CuCo5 [P-3m1, #164], +1.6% (0001) biaxial strain, out-of-plane dimension fixed
functional: WC
magnetization M: 1.37 μ_B/atom

V2MnSr2O9 [P21, #4]
functional: PBE+U
magnetization M: 0.21 μ_B/atom

MnCrO3F2 [Cmcm, #63]
functional: PBE+U
magnetization M: 0.71 μ_B/atom

NiO, 2D form
functional: DFT-LDA
magnetization M: 0.25 μ_B/atom

Cd2EuSb2 [P-3m1, #164], at 6 GPa
functional: r2SCAN meta-GGA
magnetization M: 1.40 μ_B/atom
measured: Cd2EuSb2 (trigonal, P-3m1) at ambient pressure: saturation moment per atom 1.4 μB (single crystal, in a saturating field, 2 K, isothermal magnetisation)

Al2NiTa3C [Fd-3m, #227]
functional: DFT (PBE)
magnetization M: 0.00 μ_B/atom

MnLi2Cl4 [Cmmm, #65]
functional: DFT (PBEsol)
magnetization M: 0.71 μ_B/atom

CoCaF4 [C2/c, #15]
functional: PBE+U
magnetization M: 0.00 μ_B/atom

Fe4MnV [P63mc, #186], at the lattice parameters of TaMnFe4
functional: DFT (PBEsol)
remark: doubtful
magnetization M: 1.28 μ_B/atom

CoFeB2 [P21/m, #11], +3% [100] uniaxial strain, lateral dimensions fixed
functional: DFT (PBE)
magnetization M: 0.26 μ_B/atom

Co2Fe [C2/m, #12], +3% equibiaxial strain in (001)
functional: DFT (PBEsol)
magnetization M: 1.92 μ_B/atom

VZrS4 [P-6m2, #187], -0.5% equibiaxial strain in (0001)
functional: r2SCAN meta-GGA
magnetization M: 0.17 μ_B/atom

FeMnMgO4 [Pmn21, #31]
functional: r2SCAN meta-GGA
magnetization M: 0.00 μ_B/atom

AlVMnO4 [Imma, #74]
functional: r2SCAN meta-GGA
magnetization M: 0.00 μ_B/atom

NiCuNaO2 [Pnma, #62]
functional: r2SCAN meta-GGA
magnetization M: 0.40 μ_B/atom

V3Ti3GeSi2 [P-6, #174]
functional: DFT-LDA
magnetization M: 0.00 μ_B/atom

ZrVO4 [Pmc21], on the lattice of TiVO4
functional: HSEsol
magnetization M: 0.17 μ_B/atom

Fe5Co3 [Cmm2, #35], at 12 GPa
functional: LDA (VWN)
magnetization M: 1.94 μ_B/atom

PbVNAs [P3m1]
functional: DFT-LDA
magnetization M: 0.24 μ_B/atom

MnCoPdNi [Pmmm]
functional: DFT (PBE)
magnetization M: 1.50 μ_B/atom

MoIr6Si6 [P6/mmm, #191]
functional: DFT (PBEsol)
magnetization M: 0.08 μ_B/atom

Ru2Co [C2/c], on the lattice of Ru2Rh
functional: TPSS
magnetization M: 0.39 μ_B/atom

La2VCrO6 [P21/c]
functional: r2SCAN meta-GGA
magnetization M: 0.10 μ_B/atom

ScFeBC [P4mm]
functional: r2SCAN meta-GGA
magnetization M: 0.46 μ_B/atom